At the PBE level, ScInAl2N4 in P3m1 (-0.75% biaxial strain in the (11-20) plane) shows an effective mass of electrons of 0.28 m0.
At the BLYP level, ε-Cu3Sn in Pmmn ([001] axis strained uniaxially by -3%) shows an electronic DOS in a window of about ±0.2 eV centered on the Fermi energy of 0.277 states/eV per atom, a ΔE vs. the undeformed cell of 2.550 meV per atom and a uniaxial tensile stress (negative in compression) of -1.617 GPa.
According to PBE, cubic Al1 La1 O3 in Pm-3m (using the LaCrO3 cell parameters) has a calculated band gap of 3.23 eV. As measured, unstrained Al1 La1 O3 (amorphous) has a band gap of 5.6 eV.
According to MACE-MPA-0 (machine-learned potential), monoclinic Ge5 N8 Si1 in Pm ([010] axis strained uniaxially by +1%) has a volume of 12.4 Å3/atom.
At the PBEsol level, monoclinic Al5 As7 Ga2 in C2 ((100) plane strained biaxially by +3%, remaining dimensions unchanged) shows an effective mass of electrons of 0.07 m0.
According to LDA, monoclinic Ge2 Pd3 Pt1 Si2 in Pm (remark: doubtful: it includes the strain energy of another functional's geometry) has an E_f of -0.55 eV/atom.
At the LDA level, moncheite (PtTe2) shows an elastic Debye temperature θD of 217.2 K.
According to revTPSS, rhombohedral Cl6 Li1 Nb1 in R-3 (remark: doubtful: it includes the strain energy of another functional's geometry) has an E_f of -1.38 eV/atom.
At the MACE-MPA-0 (machine-learned potential) level, trigonal As1 B4 Ga2 N5 in P3m1 (remark: doubtful: it includes the strain energy of another functional's geometry) shows an E_f of -0.54 eV/atom.
At the LDA level, HfSn3S3Se5 in P3m1 (remark: doubtful: it includes the strain energy of another functional's geometry) shows an E_f of -0.65 eV/atom.
At the PBE level, tetragonal Cs1 Rb1 in P4/mmm (under biaxial strain of +1% in the (100) plane) shows a cell parameter along the c axis of 7.420 Å, a theoretical density of 1.727 g cm⁻³, a mean nearest-neighbour distance of 5.283 Å, a min. Rb–1NN distance of 5.283 Å, a distance from Rb to its farthest first-shell neighbor of 5.357 Å and an out-of-plane strain ε⊥ for the (100) orientation of -0.399 %.
At the AM05 level, ThAu in Cmcm shows a calculated band gap of 0.00 eV.
At the PBEsol level, tetragonal Ba3 O7 Ru2 in I4/mmm ([001] axis strained uniaxially by -1%) shows a spin polarisation in the vicinity of the Fermi level of -12.13 %, a ΔE vs. the undeformed cell of 0.296 meV per atom and a uniaxial tensile stress (negative in compression) of -0.642 GPa.
At the HSEsol level, tetragonal Gd1 La1 O6 V2 in P4/mmm (remark: not the ground state; doubtful) shows a net magnetic moment μ of 1.10 μB/atom.
At the SevenNet-l3i5 (machine-learned potential) level, simple cubic Bi in Pm-3m shows a volume of 35.2 Å3/atom. When Bi (R-3m) is measured, the volume is 35.07 Å³/atom (78 K, diffraction).
According to optB88-vdW, hexagonal Li1 Na1 O1 in P6_3/mmc has an E_f of -1.73 eV/atom.